Calculated properties

| Formula | Space group | System | experiment | Functional | Remark | Result |
|---|---|---|---|---|---|---|
| Li₂Ga intermetallic | P6̄2m, hexagonal | - | - | r2SCAN | doubtful | D(E) averaged from about 0.2 eV below to about 0.2 eV above EF 0.271 states/eV per atom |
| boron nitride | - | two-dimensional (2D) nanosheet, uniaxial strain εxx = +1.2%, x ∥ shortest lattice vector | - | LDA | - | strain energy 3.062 meV atom⁻¹; σ2D (uniaxial, tensile positive) 3.323 N/m |
| SnBi₂Sb₂Te₇ | P3̄m1, trigonal | pressurized to 1 GPa | - | PET-OMat-S+D3(BJ) (machine-learned potential) | - | volume per atom 31.7 A^3/atom |
| NiAs-type MoN | P63/mmc | - | - | LDA (VWN) | - | D(E) averaged from about 0.2 eV below to about 0.2 eV above EF 0.483 states/eV per atom; mean Fermi velocity ⟨vF⟩ 6.885 10⁵ m/s |
| magnesium oxide | - | - | volume = 9.35 Å³/atom (300 K, diffraction) | PBE | - | volume per atom 9.6 A^3/atom |
| lutetium tantalate | Pc, monoclinic | - | - | PBEsol | doubtful: it includes the strain energy of another functional's geometry | ΔHf -3.32 eV/atom |
| TiO2 | P3221 | - | TiO2 (rutile, P42/mnm): highest zone-centre phonon = 24.78 THz (B2g mode, Raman scattering) | PBEsol | without LO-TO splitting | highest Γ-point phonon frequency 975 cm^-1 |
| Mo₂Se₃Te | P3m1, trigonal | uniaxial [112̄0] strain of +2.4% | Mo2Se3Te (alloy, P63/mmc): optical gap = 1.42 eV (1 layer, photoluminescence peak) | HSE06 | - | theoretical smallest valence-to-conduction band gap at the same k-point 1.411 eV |
| NaMnO2 | P2/c | -2.4% biaxial strain in the (010) plane | - | PBEsol | doubtful | directionally averaged hole effective mass (harmonic mean) 0.816 m₀ |
| cuprite-type Ag2O | Pn-3m | - | band gap = 1.46 eV (p-type) | rev-vdW-DF2 | doubtful: the gap is so narrow that the bands may be crossed or inverted | theoretical Eg 0.03 eV |
| Cd3SeTe2 | C2/m | - | - | r2SCAN | - | volume per atom 26.5 A^3/atom |
| Co₂Ag intermetallic | I4/mmm, tetragonal | -1.2% biaxial strain parallel to (001) | - | PBEsol | - | unit cell dimension a 2.638 Å; lattice parameter c 10.77 Å; crystallographic density Dx 10.01 g/cm3; average distance from each atom to its closest neighbor 2.435 Å; smallest first-neighbour distance of cobalt 2.334 Å; longest Co bond length in the first coordination shell 2.334 Å |
| SnSi₃O₈ | C2/m, monoclinic | uniaxial [010] strain of -1% | - | PBEsol+D3(BJ) | - | theoretical smallest valence-to-conduction band gap at the same k-point 3.249 eV |
| K₂CdF₂Cl₂ | I4/mmm, tetragonal | - | - | PET-MAD-S 1.6 (machine-learned potential) | without LO-TO splitting | highest Γ-point phonon frequency 428 cm^-1 |
| MgCd₂Te₃ (magnesium cadmium telluride) | P3m1, trigonal | - | - | PBEsol | - | theoretical smallest valence-to-conduction band gap at the same k-point 1.043 eV |
| NaAuH2O2 | Pm | on the lattice of NaAgH2O2 | - | PBEsol | - | average distance from each atom to its closest neighbor 1.424 Å; mean Au-site bond distance (CN = 10) 2.504 Å |
| TaNb2VN4 | R3m | - | - | PBE | - | volume per atom 10.3 A^3/atom |
| Sr₂ScTaO₆ (strontium scandium tantalum oxide) | P4/mmm, tetragonal | - | - | PBEsol | doubtful | directionally averaged hole effective mass (harmonic mean) 1.458 m₀ |
| NbAsI | P3m1 | - | - | LDA | - | ΔHf -0.44 eV/atom |
| NbMo intermetallic | Cmmm, orthorhombic | - | - | rev-vdW-DF2 | - | theoretical Eg 0.00 eV |
| ZrSi₂N₄ | Pm, monoclinic | -3.6% axial strain along [010] at fixed cross-section | - | r2SCAN | doubtful: the k-points may have missed a band edge, or a crossing of bands | electron effective mass 1.06 m₀ |
| TiNb2CN2 | P3m1 | - | - | r2SCAN | - | volume per atom 10.5 A^3/atom |
| Cd₂HgTe₃ (cadmium mercury telluride) | I4̄m2, tetragonal | - | - | HSE06@PBE | - | theoretical smallest valence-to-conduction band gap at the same k-point 0.888 eV |
| KNb₄O₅F | P4/mmm, tetragonal | - | - | LDA | - | theoretical Eg 0.00 eV |
| Cd₃Se₂Te | P3m1, trigonal | +1% biaxial strain parallel to (0001) | - | LDA | - | lowest zone-center optical phonon frequency (negative if imaginary) 27.50 cm^-1 |
| chalcopyrite silver gallium sulfide | I4̄2d, tetragonal | +2% biaxial strain parallel to (001) | - | PBE+D3 | - | strain energy 2.892 meV atom⁻¹; mean biaxial stress (tension positive) 1.108 GPa |
| LuGaAl₂O₆ (lutetium gallium aluminum oxide) | R3, rhombohedral | - | - | r2SCAN | - | theoretical Eg 4.68 eV |
| SnO2 | P6222 | - | SnO2 (tetragonal, P42/mnm): formation enthalpy = -580.7 kJ/mol (298 K) | PBE+D3(BJ) | - | ΔHf -1.05 eV/atom |
| Pd₄AuAgSn₄ intermetallic | Pm, monoclinic | - | - | r2SCAN | - | smallest first-neighbour distance of tin 2.633 Å; longest Sn bond length in the first coordination shell 3.024 Å |
| W₂MoSi₆ (tungsten molybdenum silicide) | Fmmm, orthorhombic | - | - | MACE-MPA-0 (machine-learned potential) | - | volume per atom 13.5 A^3/atom |
| BiSbSTe2 | R3m | - | - | GW (G₀W₀@PBE) | - | theoretical Eg 0.26 eV |
| Nd₅Co₂As (neodymium cobalt arsenide) | I4/mcm, tetragonal | - | - | PBE | - | ΔHf -0.37 eV/atom |